Simulation summary

NaAgCu2O4 [C2/m] | r2SCAN+U | density ρ: 5.73 g/cm^3 | energy above the convex hull of competing phases: 43 meV/atom
α-NaVO₃ | r2SCAN+rVV10 | ΔHf: -2.52 eV per atom; vs experimental value: formation enthalpy -1148 kJ/mol (298 K, Barin's thermochemical tables)
cubic Lu₂O₃, temperature: 300 | r2SCAN | κph ∥ c (300 K, BTE, r2SCAN): 13.80 W/mK; vs experimental value: thermal conductivity 12.5 W/(m K) (cubic)
2H-ZnS | r2SCAN+rVV10 | density ρ: 4.18 g/cm^3 | energy above the convex hull of competing phases: -568 meV/atom | cohesive energy of the solid: 3.34 eV per atom; vs experimental value: density 4.09 g/cm³ (wurtzite 2H, X-ray density); ZnS (zinc blende, F-43m): cohesive energy 609 kJ/mol
Mg3InB2 [P3m1] | r2SCAN | G-modulus: 40 GPa | Young's modulus (Y): 102 GPa
Si13As9 [P2/m], (102) surface | r2SCAN (remark: may be polar) | surface energy: 0.32 J/m2
Sc₂SiBSe [P6̄m2] | PBEsol | e-ph-limited resistivity at 300 K, minimised over current direction: 12.69 μΩ-cm | ratio of the largest to the smallest principal resistivity: 8.86 | resistivity due to phonon scattering at 77 K, calculated with Ziman's formula: 1.33 μΩ-cm | temperature coefficient of the phonon-limited resistivity at 300 K: 0.436 % per K | Drude relaxation time at 300 K: 17.5 fs | ħω_p (PBEsol): 3.94 eV
barium rhodium antimonide (BaRh₂Sb₂) [I4/mmm], (001)-oriented surface | r2SCAN | surface energy: 0.53 J/m2